Simulation summary

- hexagonal RbZnVO4 (P6_3): GGA-PBE calculated least direct gap 3.68 eV
- scheelite-type HfSiO4 (I4_1/a): PBE0 calculated least direct gap 7.66 eV, density 7.73 g/cm³, energy above competing phases 77 meV/atom; vs experiment: density = 7.76 g/cm³ (scheelite type)
- hexagonal SrFeO(BO3) (P-6): r2SCAN meta-GGA calculated least direct gap 1.54 eV
- PbMgO3 (R-3): HSE06 hybrid DFT calculated least direct gap 2.62 eV
- orthorhombic TeO2 (Ama2): HSE06 hybrid DFT calculated least direct gap 4.88 eV; vs experiment: TeO2 (alpha-TeO2 (paratellurite), P41212): smallest direct gap = 3.79 eV (powder, diffuse reflectance spectroscopy)
- PCl3 (Pnma): HSE06 hybrid DFT calculated least direct gap 4.96 eV
- NaO2 (Immm): HSE06 hybrid DFT calculated least direct gap 2.43 eV
- Cs2NaCoF6 (R-3m): r2SCAN+U calculated least direct gap 2.48 eV
- orthorhombic BaHfF6 (Cmme): HSE06 hybrid DFT calculated least direct gap 9.58 eV
- Rb3CuS2 (R-3c): HSE06 hybrid DFT calculated least direct gap 3.12 eV
- monoclinic Co2PtO5 (C2/c): r2SCAN meta-GGA calculated least direct gap 0.39 eV
- monoclinic LiTiSi2O6 (C2/c): r2SCAN+U calculated least direct gap 1.85 eV
- tetragonal Tl2CdSnTe4 (I-42m): HSE06 hybrid DFT calculated least direct gap 1.09 eV
- monoclinic Bi2MnO3F3 (Cc): r2SCAN+rVV10 calculated least direct gap 1.18 eV
- trigonal RbFe(SeO4)2 (P321): r2SCAN+U calculated least direct gap 2.53 eV
- KHgInO3 (P-1): HSE06 hybrid DFT calculated least direct gap 3.06 eV